DFT results

1. orthorhombic tantala (Ta2O5) (space group Cmmm): HSEsol computed min. direct gap 4.069 eV; vs measured: Ta2O5 (Amm2): band gap = 4.0 eV (powder, diffuse reflectance)
2. orthorhombic Sn2Si3Ge5 (space group Imm2), +2% biaxial strain in the (001) plane: PET-OMAD-S (machine-learned potential) cell volume per atom 24.3 A^3/atom
3. orthorhombic Na2AgCuO4 (space group Amm2), +1.5% biaxial strain in the (100) plane, other dimensions held: DFT-PBE strain-induced change in total energy 1.433 meV atom⁻¹, half-trace of the in-plane stress tensor (compression negative) 1.282 GPa
4. titania-II, -3% uniaxial strain along [010], other dimensions held: DFT-r2SCAN (remark: doubtful) conduction-band effective mass 2.91 m_0; vs measured: unstrained TiO2 (anatase, I41/amd): electron mass = 1 m_e (approximate)
5. monoclinic Ta3Nb3C4N2 (space group Pm), +1.5% uniaxial strain along [001]: DFT-PBE mean density of states in a window of roughly ±0.4 eV centred on E_F 0.453 states/eV per atom, strain-induced change in total energy 2.135 meV atom⁻¹, uniaxial stress (+ tensile, − compressive) 3.936 GPa
6. trigonal InGaNSb (space group P3m1), +3% biaxial strain in the (0001) plane: DFT-PBEsol mean density of states in a window of roughly ±0.2 eV centred on E_F 0.191 states/eV per atom, half-trace of the in-plane stress tensor (compression negative) 3.687 GPa
7. tetragonal KNbO2S (space group P4mm): DFT-PBE (remark: without LO-TO splitting) highest Γ-point phonon frequency 483 1/cm
8. monoclinic WMoSi4 (space group C2/m): revTPSS mean density of states in a window of roughly ±0.2 eV centred on E_F 0.080 states/eV per atom
9. monoclinic AgAlSb4O12 (space group P2/m): SevenNet-l3i5 (machine-learned potential) G_VRH 45.17 GPa, isotropic Young's modulus in the Voigt–Reuss–Hill (VRH) scheme 121.0 GPa
10. SrSnHfZrO6 (space group R3m), -1% biaxial strain in the (0001) plane: DFT-PBE (remark: doubtful) hole effective mass (harmonic mean over directions) 1.248 m_0
11. rhombohedral ScInAl2O6 (space group R3), -3% biaxial strain in the (0001) plane: DFT-PBEsol perpendicular strain ε_⊥ along the (0001) normal 2.436 %
12. PbSn4S5 (space group I4/mmm), +1.5% biaxial strain in the (001) plane: DFT-PBEsol perpendicular strain ε_⊥ along the (001) normal -0.300 %